Mn₅W (space group C2/m) | PBEsol | lattice constant a: 8.711 Å | lattice constant c: 5.508 Å | density: 11.00 g/cm³ | mean distance to the nearest neighbour: 2.423 Å | β of the conventional cell: 107.9 °
Lu2BiSbO8 (space group C2) | r2SCAN | lattice constant a: 7.006 Å | lattice constant b: 10.90 Å | lattice constant c: 5.110 Å | density: 9.064 g/cm³ | mean distance to the nearest neighbour: 2.034 Å | β of the conventional cell: 130.6 °
Mg₂STe (space group I-42d) | r2SCAN | lattice constant a: 6.074 Å | lattice constant c: 12.01 Å | density: 3.123 g/cm³ | mean distance to the nearest neighbour: 2.553 Å | mean distance from Mg to its 4 nearest neighbours: 2.629 Å
LuMgNO (space group P4/mmm), +2% (110) biaxial strain | r2SCAN | lattice constant a: 3.278 Å | lattice constant c: 4.553 Å | density: 7.784 g/cm³ | mean distance to the nearest neighbour: 2.277 Å | shortest distance from Mg to its first shell of neighbours: 2.277 Å | longest distance from Mg to its first shell of neighbours: 2.352 Å
alpha-Bi₂SeO₅, under uniaxial strain of +0.8% in the [001] direction | r2SCAN+D3(BJ) | lattice constant a: 11.33 Å | lattice constant b: 16.23 Å | lattice constant c: 5.524 Å | density: 7.544 g/cm³ | mean distance to the nearest neighbour: 1.928 Å | shortest distance from Bi to its first shell of neighbours: 2.059 Å [measured: Bi2SeO5 (Aem2): a = 11.425, b = 16.244, c = 5.487 Å (293 K, diffraction, on the paper's own axes)]
Mg₂CdO₃ (space group P-3m1), pressure: 2 GPa | r2SCAN | lattice constant a: 3.065 Å | lattice constant c: 7.683 Å | density: 5.553 g/cm³ | mean distance to the nearest neighbour: 2.146 Å | shortest distance from Mg to its first shell of neighbours: 2.105 Å | longest distance from Mg to its first shell of neighbours: 2.134 Å
CaV₂O₆ (space group C2/m), under uniaxial strain of -1% in the [001] direction | r2SCAN (remark: doubtful: two programs disagree under PBEsol) | lattice constant a: 10.16 Å | density: 3.111 g/cm³ [measured: CaV2O6 (C2/m): a = 10.049, b = 3.671, c = 7.033 Å (powder XRD, on the paper's own axes)]
1T-SnSe₂ (space group P-3m1) | r2SCAN+D3(BJ) | lattice constant a: 3.826 Å | lattice constant c: 6.222 Å | density: 5.824 g/cm³ | mean distance to the nearest neighbour: 2.713 Å | shortest distance from Sn to another atom: 2.713 Å [measured: a = 3.83 Å (CdI2-type layered, single crystal, HRTEM), density = 6.01 g/cm³ (trigonal)]